Simulation summary

Zn(N3)2 (space group No. 14), carbon-for-nitrogen substitution
functional: r²SCAN+rVV10, against HSE06's band edges
trap depth of the deepest defect level, relative to the nearest band edge: 1.50 eV
acceptor level above the VBM: 1.50 eV
defect capture barrier Eb (classical): 2.45 eV
E_peak of the acceptor emission: 2.67 eV

Hg3ZnSe4 (space group No. 121)
functional: r²SCAN+rVV10
shear modulus: 16 GPa
E-modulus: 43 GPa

LiPbI3 (space group No. 148)
functional: r²SCAN+rVV10
average volume per atom: 37.0 Å^3/atom

Sc6IrAg5(132) surface (space group No. 65)
functional: DFT-r2SCAN
E_surf: 1.24 J m⁻²

orthorhombic CsCu5S3
functional: r²SCAN+rVV10
remark: another defect is cheaper
ΔE for the lowest-energy site swap of two unlike atoms: 3.99 eV

Ruddlesden-Popper Ba2ZrO4
functional: DFT-r2SCAN
shear modulus: 59 GPa
E-modulus: 152 GPa

Ba2CoO4 (space group No. 62)
functional: r²SCAN+U
heat of formation: -2.26 eV/atom

Mg32C15Sb (space group No. 229)
functional: r²SCANh
density: 2.69 g/cc
energy above the lowest-energy combination of other phases: 221 meV per atom

SrSc2Te4 (space group No. 62)
functional: derived from HSE06, and from the study of doping limits (r²SCAN+rVV10, against HSE06's band edges)
energy span from the hole-doping limit to the electron-doping limit: 2.02 eV

TaReSi (space group No. 189)
functional: r²SCAN+rVV10
heat of formation: -0.53 eV/atom

TiTa2 (space group No. 136)
functional: DFT-r2SCAN
heat of formation: 0.04 eV/atom

ZrSi2-type LuGe2(111) surface
functional: RPBE
DFT (RPBE) adsorption energy for H*: 0.18 eV

ReFeSi(11-20) surface (space group No. 156)
functional: RPBE
DFT (RPBE) adsorption energy for O*: -0.52 eV
DFT (RPBE) adsorption energy for C*: 1.82 eV
ΔE_C* − ΔE_O* (RPBE): 2.339 eV

zinc-blende ZnTe
functional: DFT-r2SCAN
average volume per atom: 28.6 Å^3/atom
measured: volume = 28.22 Å³/atom (diffraction)

YCuTe2 (space group P2/m)
functional: DFT-HSE06
computed energy band gap: 0.87 eV
measured: YCuTe2 (low-temperature trigonal, P-3m1): band gap = 0.6 eV (ceramic)

Al2CS (space group No. 122)
functional: DFT-r2SCAN
heat of formation: -0.72 eV/atom